DFT results

HSE predicts that rhombohedral Hf₃Mo₂C₂N₃ (space group R3m) (7.5 GPa) has a mean density of states in a window of roughly ±0.2 eV centred on EF of 0.305 states/eV per atom. r²SCAN gives tetragonal Fe₅Ge₇ (space group I4mm) (remark: doubtful) a ΔEf of 0.10 eV per atom. GGA-PBEsol predicts that RhCo3Ni2 (space group Amm2) has a V/N of 11.0 Å3/atom. MGGAC predicts that Pb3SeTe2 (space group I4/mmm) has a median optical transition energy E_med of 2.880 eV. MACE-MPA-0 (machine-learned potential) predicts that monoclinic Hg₃STe₂ (space group C2) (C2 ordered phase, 38% dissimilar pairs) has a V/N of 32.3 Å3/atom. r²SCAN predicts that tetragonal LaIr₂Zn₂ (space group I4/mmm) (strained +3.6% in shear between [100] and [001]) has a calculated band gap of 0.00 eV. LDA gives WZrSTe3 (space group P3m1) a V/N of 23.3 Å3/atom. r²SCAN gives tetragonal Ru₃CoAl₄ (space group I4/mmm) a V/N of 12.8 Å3/atom. BLYP predicts that NaBiSn2O6 (space group Cmm2) has an average electron effective mass of 0.29 m_e. LDA predicts that monoclinic MgBi₂O₄ (space group C2/m) (cell parameters taken from CdBi₂O₄) has a calculated minimum direct band gap of 2.025 eV. GGA-PBEsol gives orthorhombic Mn₅In (space group Cmmm) a longest center-to-vertex distance in the Mn coordination polyhedron of 2.707 Å. LDA predicts that hexagonal PdPtGe (space group P6₃mc) ((0001) in-plane biaxial strain of +2.4%) has a mean density of states in a window of roughly ±0.2 eV centred on EF of 0.381 states/eV per atom, an elastic strain energy of 7.758 meV atom⁻¹ and a half-trace of the in-plane stress tensor (compression negative) of 3.476 GPa. HSE gives Cs2HfCl4Br2 (space group C2/m) a ΔEf of -2.06 eV per atom. r²SCAN predicts that rhombohedral InAlTe₂ (space group R3̄m) has a mass density of 5.730 g/cc, a mean NN distance of 2.968 Å and a cell length a of 4.141 Å. MACE-MPA-0 (machine-learned potential) gives tetragonal Zr₈NiPtGa₂ (space group P422) (remark: without LO-TO splitting) a highest optical phonon frequency at Γ of 191 cm⁻¹. GGA-PBEsol predicts that SrCdGeSe4 (space group Ama2) has a ΔEf of -0.88 eV per atom. HSE gives monoclinic CsTaSb₂O₈ (space group C2/m) a calculated minimum direct band gap of 4.378 eV. r²SCAN predicts that orthorhombic SrMgSi (space group Pnma) (under uniaxial strain of +2% in the [100] direction) has a calculated band gap of 0.29 eV. When MoSe2 (1H monolayer, P63/mmc) is measured, the electron mass is 0.8 m_e (monolayer, temperature dependence of Shubnikov-de Haas oscillation amplitude). HLE17 predicts that 3R-MoSe₂ (space group R3m) (under uniaxial strain of -1% in the [0001] direction) (remark: doubtful) has an average electron effective mass of 0.75 m_e. HSE gives orthorhombic La₄Pd₃Li (space group Pmm2) (cell parameters taken from La₄Au₃Li) a calculated band gap of 0.00 eV. LDA gives tetragonal Am (space group I4/mmm) a magnetization M of 0.00 μB per atom. Experiment gives ScNi2 (Fd-3m) at ambient pressure a volume of 13.72 Å³/atom (diffraction). r²SCAN+rVV10 predicts that C15 ScNi₂ (10 GPa) has a V/N of 12.6 Å3/atom. r²SCAN predicts that tetragonal Mg₃BN₃ (space group P4/mmm) has a bulk modulus of 127 GPa. SCAN+rVV10 predicts that rhombohedral HgZn₄As₃ (space group R3̄m) (cell parameters taken from NaZn₄As₃) has a mean density of states in a window of roughly ±0.2 eV centred on EF of 0.259 states/eV per atom. HSE gives tetragonal Ba₂CaF₆ (space group I4/mmm) a V/N of 17.3 Å3/atom. HSE predicts that trigonal GeSn₃S₇Te (space group P3m1) (remark: doubtful: it includes the strain energy of another functional's geometry) has a ΔEf of -0.25 eV per atom. MS2 predicts that monoclinic Cu₂CdSiSe₃Te (space group Cm) has a harmonic average of the effective mass of holes over crystal directions of 0.259 m_e. GGA-PBEsol predicts that monoclinic Na₂YScTe₄ (space group P2/m) has a V/N of 29.4 Å3/atom. r²SCAN gives tetragonal SrPb₂SnTe₄ (space group P4/mmm) a V/N of 35.2 Å3/atom. PET-OMat-S (machine-learned potential) gives tetragonal Y₂Ni₄AlSi₃ (space group P4̄m2) ((001) in-plane biaxial strain of -0.8%) a V/N of 15.1 Å3/atom. PET-OMAD-S (machine-learned potential) predicts that RbSbSeTe (space group R3m) has an elastic modulus C44 of 19.48 GPa, a νH of 0.278, an aggregate compressional wave velocity VP of 3.077 km s⁻¹, a polycrystalline transverse sound velocity of 1.708 km s⁻¹ and a Debye temperature ΘD from the average sound velocity of 176.1 K. PET-OMat-S (machine-learned potential) gives trigonal KTlBiH (space group P3m1) an elastic modulus C44 of 8.94 GPa, a νH of 0.205, an aggregate compressional wave velocity VP of 2.047 km s⁻¹, a polycrystalline transverse sound velocity of 1.246 km s⁻¹ and a Debye temperature ΘD from the average sound velocity of 128.9 K.